Calculated properties

Formula; Symmetry; Method; Shear modulus [GPa]; Tensile modulus [GPa]; measured
K2Ba2Fe3Ru5As4P4; Cmm2; DFT (PBEsol); 37; 93; -
MnFeSc2O6; P2_1/m; r2SCAN+U; 80; 210; -
Sr3Fe3N5; P-1; r2SCAN meta-GGA; 46; 119; -
ZnInAsTe; R3m; r2SCAN+rVV10; 26; 67; -
Pb2PoS; P6_3/mmc; r2SCAN meta-GGA; 21; 55; -
AgMo2O2(PO4)(P2O7); P2_1/c; r2SCAN+U; 34; 86; -
KIn4As3; P-3m1; r2SCAN+rVV10; 19; 50; -
Ag3F8; P2_1/c; r2SCAN+rVV10; 16; 41; -
ZrO2; P3; r2SCAN meta-GGA; 79; 206; "ZrO2 (P21/c): Young's modulus 244 GPa (powder, compiled measurements extrapolated to zero porosity); ZrO2 (monoclinic, P21/c): shear modulus 97 GPa (polycrystal, extrapolated to zero porosity)"
MnHfN2; I4_1/amd; r2SCAN+U; 121; 302; -
NbTcP2; P-6m2; r2SCAN meta-GGA; 106; 273; -
Fe3Al5; P4/mmm; r2SCAN meta-GGA; 106; 248; -
CoRu7; P-6m2; r2SCAN meta-GGA; 175; 442; -
CaZn3Fe8O16; C2; r2SCAN+U; 74; 195; -
Li2NiMn2AlO8; P2_1; r2SCAN+U; 82; 209; -
CaMoN3; C2/m; r2SCAN meta-GGA; 53; 137; -
Nb3O7; I4/mmm; r2SCAN meta-GGA; 62; 169; -
Mn3AlC; Pm-3m; DFT (PBEsol); 148; 369; -
ZnGaPS; R3m; r2SCAN meta-GGA; 47; 118; -
La2Be2GeSi; P6_3mc; DFT (PBEsol); 67.1; 157; -
Li2Se; Pnma; r2SCAN meta-GGA; 17; 45; -
V2Fe2C3; C2/m; r2SCAN meta-GGA; 103; 265; -
Ti2O3; C2/m; r2SCAN+U; 60; 162; Ti2O3 (R-3c): shear modulus 94.5 GPa
Mg2MnVO4; P2/m; r2SCAN+U; 107; 265; -
NbMn4Rh3; P-6m2; r2SCAN meta-GGA; 48; 130; -
CaCu3O4; Cmmm; r2SCAN+U+rVV10; 48; 127; -
CaTi2VN4; P2/c; r2SCAN meta-GGA; 163; 394; -
FeCo2Rh3; Cmmm; r2SCAN meta-GGA; 93; 244; -
CuMoF5; P-1; r2SCAN+U; 22; 56; -
Fe5PdGa6; Immm; r2SCAN meta-GGA; 59; 155; -
Mg3CdTe4; P-43m; r2SCAN+rVV10; 13; 36; -
Ba2Hf7O16; R-3; r2SCAN meta-GGA; 90; 235; -